{"compound": "ScCuS₂", "space_group": "Cm", "system": "spin-restricted", "method": "DFT-r2SCAN", "crystal density [g/cm3]": 3.89, "cohesive energy per atom [eV atom⁻¹]": 4.91}
{"compound": "CdO₂H₂", "space_group": "Pna2₁", "method": "DFT-HSE06", "calculated electronic band gap [eV]": 3.37, "lab value": "CdO2H2 (P-3m1): band gap 4.45 eV (nanostructure, 40 nm, optical absorption)"}